1. Hf3Se5Te, nanosheet, +2.4% biaxial strain in its plane: GGA-PBE elastic strain energy 10.74 meV per atom, mean normal membrane stress (tension positive) 1.688 N/m
2. P2CO5 [#44]: PBE+D3(BJ) calculated density 2.726 g/cm³, mean distance to the closest neighbouring atom 1.501 angstrom, lattice parameter along the a axis 2.729 angstrom, cell parameter along the b axis 4.893 angstrom, lattice parameter c 14.04 angstrom, average distance from the P site to its first coordination shell 2.098 angstrom
3. HfPbO3 [#87], +3% biaxial strain in the (001) plane: GGA-PBEsol lattice parameter along the a axis 13.37 angstrom, lattice parameter c 3.896 angstrom, calculated density 8.268 g/cm³, mean distance to the closest neighbouring atom 2.017 angstrom, minimum first-shell distance around O 1.925 angstrom, d_max from O to its first coordination shell 2.043 angstrom
4. Li2TaNbO6 [I4mm], +1.5% biaxial strain in the (001) plane, other dimensions held: BLYP calculated minimum vertical band gap 1.885 eV
5. Zr3HfO8 [#115], -1.6% uniaxial strain along [001]: GGA-PBE average strain perpendicular to the loading direction 0.160 %
6. PbCdSe2 [R-3m], +3% biaxial strain in the (0001) plane: GGA-PBE effective mass of electrons 0.19 m₀
7. B6N5As [#8]: GFN1-xTB (tight binding) DOS near E_F (about ±0.4 eV) 0.154 states/eV per atom
8. MnYO3 [#194], on the lattice of ScMnO3: GGA-PBEsol mean distance to the closest neighbouring atom 1.918 angstrom, mean bond length between the Y site and its 6 nearest neighbours 2.170 angstrom
9. rhombohedral B13N2, at 4 GPa: GGA-PBEsol atomic volume 7.0 Å³ per atom; vs measured: B13N2 (R-3m) at ambient pressure: volume = 7.00 Å³/atom (297 K, diffraction)
10. WTaC2 [#123]: GGA-PBEsol DOS near E_F (about ±0.2 eV) 0.394 states/eV per atom, average Fermi velocity 8.393 10⁵ m/s
11. ZnPdMn2 [#123], +2.4% biaxial strain in the (001) plane: GGA-PBE (remark: not the ground state) DOS near E_F (about ±0.2 eV) 0.629 states/eV per atom, average Fermi velocity 4.461 10⁵ m/s, spin polarisation in the vicinity of the Fermi level -39.66 %, maximum local spin moment 3.679 Bohr magnetons, elastic strain energy 4.484 meV per atom, half-trace of the in-plane stress tensor (compression negative) 2.272 GPa
12. W [Im-3m], -0.75% biaxial strain in the (110) plane: PET-MAD-S 1.6 (machine-learned potential) elastic strain energy 2.627 meV per atom, half-trace of the in-plane stress tensor (compression negative) -3.474 GPa
13. Ge3Si [R3m]: GFN1-xTB (tight binding) (remark: without LO-TO splitting) highest phonon wavenumber at q = 0 (without LO–TO splitting) 322 cm⁻¹
14. FeK3F6 [#225]: GGA-PBEsol (remark: doubtful) hole effective mass (harmonic mean over directions) 3.228 m₀
15. cubic NbN, at 2.5 GPa: r²SCAN (remark: doubtful) DOS near E_F (about ±0.2 eV) 0.454 states/eV per atom
16. AlIn2Sb3 [#164]: GGA-PBE (remark: doubtful: it includes the strain energy of another functional's geometry) formation energy per atom 0.03 eV per atom
17. Ga4AlP2As3 [R3m], -0.5% biaxial strain in the (0001) plane: DFT-LDA lattice parameter along the a axis 3.895 angstrom, lattice parameter c 48.01 angstrom, calculated density 4.680 g/cm³, mean distance to the closest neighbouring atom 2.378 angstrom, minimum first-shell distance around Ga 2.344 angstrom, d_max from Ga to its first coordination shell 2.428 angstrom
18. MgY6Ag [P-6m2]: GGA-PBE DOS near E_F (about ±0.2 eV) 1.456 states/eV per atom
19. In3BiO6 [#146], +2% biaxial strain in the (0001) plane, other dimensions held: GGA-PBEsol hole effective mass (harmonic mean over directions) 2.403 m₀, half-trace of the in-plane stress tensor (compression negative) 7.079 GPa
20. Cu4SnBi10 [R3m]: DFT-LDA (remark: doubtful: the cell's symmetry or starting geometry may have kept it from a lower structure; without LO-TO splitting) highest phonon wavenumber at q = 0 (without LO–TO splitting) 196 cm⁻¹
21. ZnMgSe2 [#186], +3.6% biaxial strain in the (0001) plane, other dimensions held: AM05 calculated minimum vertical band gap 1.598 eV
22. orthorhombic PdSi: GGA-PBEsol atomic volume 14.5 Å³ per atom; vs measured: volume = 14.65 Å³/atom (diffraction)
23. TaScO4 [#15]: r²SCAN atomic volume 11.0 Å³ per atom
24. Mo2S3Te [#156]: PBE+D3(BJ) lattice parameter along the a axis 3.231 angstrom, lattice parameter c 12.46 angstrom, calculated density 6.125 g/cm³, mean distance to the closest neighbouring atom 2.458 angstrom
25. NbZr2CN2 [I4mm]: GGA-PBE ρλ along the c-axis 22.76 10⁻¹⁶ Ω m²
26. V3Al3N8 [#174]: DFT-LDA (remark: doubtful: it includes the strain energy of another functional's geometry) formation energy per atom -1.35 eV per atom
27. NbSi3C2Ge2 [#38]: GFN1-xTB (tight binding) (remark: doubtful: it relaxed to a cell whose proportions differ from the given one's by over 8%) atomic volume 16.3 Å³ per atom
28. MnYbO2 [#166]: GGA-PBE (remark: not the ground state; doubtful) hole effective mass (harmonic mean over directions) 0.884 m₀
29. ZnCd3Se2Te2 [#156], -4.5% uniaxial strain along [0001], other dimensions held: Stillinger-Weber (force field) lowest zone-center optical phonon frequency (negative if imaginary) 43.32 cm⁻¹
30. ScIn2GaO6 [R3]: GGA-PBE Hill-averaged shear modulus G_H 69.28 GPa, Hill-averaged Young's modulus 182.0 GPa, C11 287.5 GPa, C12 139.4 GPa, C13 100.9 GPa
31. BiSc2InN4 [P4/mmm], +1% biaxial strain in the (001) plane: GGA-PBEsol DOS near E_F (about ±0.2 eV) 0.135 states/eV per atom, elastic strain energy 2.567 meV per atom, half-trace of the in-plane stress tensor (compression negative) 3.362 GPa
32. Pt2SeTe, nanosheet, on the lattice of Pt2STe: DFT-LDA (remark: doubtful) WF 4.76 eV